Computed values

| crystal | space group | system | functional | remark | result | lab value |
|---|---|---|---|---|---|---|
| δ-Ni2Al3 | P-3m1 | - | PBEsol | - | unit-cell edge length a 4.0016 Å; lattice parameter c 4.862 Å | a = 4.036, c = 4.9 Å |
| layered hexagonal (held flat) GaN with Ca on 4.17% of the cation sites and Hf on 4.17% of the cation sites | - | stress-free, one quasi-random Ga44Ca2Hf2N48 cell | r²SCAN | not checked against measurements | cell parameter a 3.351 Å; lattice constant c 4.728 Å | - |